DFT results

triclinic In7PdMg16Cu8Se32 in P1 was studied in r2SCAN+rVV10, where its volume equals 25.0 Å³/atom.

rhombohedral HfSrP2 in R-3m was studied in r2SCAN, where its volume equals 22.7 Å³/atom.

Within r2SCAN, orthorhombic Ti2YN2 in Immm is found to have a volume of 13.8 Å³/atom.

In experiments on PtBa (P63/mmc), the volume is 30.01 Å³/atom (293 K, diffraction). rhombohedral PtBa in R-3m was studied in r2SCAN+rVV10, where its volume equals 37.2 Å³/atom.

Within r2SCAN+rVV10, monoclinic Bi31Ca16SbO64 in Cm is found to have a volume of 16.9 Å³/atom.

Within r2SCAN, tetragonal Au2BaGe2 in I4/mmm is found to have a volume of 22.9 Å³/atom.

Ag2MgGeO4 in I-4 was studied in r2SCAN, where its volume equals 13.7 Å³/atom.

orthorhombic NiZnGeO4 in Imma was studied in r2SCAN+U, where its volume equals 10.2 Å³/atom.

Experimentally, Pb2Sb2O7 (Ima2) has a volume of 13.93 Å³/atom (diffraction). Pb2Sb2O7 in Ima2 was studied in r2SCAN, where its volume equals 14.1 Å³/atom.

rhombohedral NiBa3O4 in R-3c was studied in r2SCAN, where its volume equals 18.4 Å³/atom.

orthorhombic InNiMg in Fddd was studied in PBEsol, where its volume equals 16.9 Å³/atom.

orthorhombic La4O4SeS2 in Amm2 was studied in r2SCAN, where its volume equals 20.6 Å³/atom.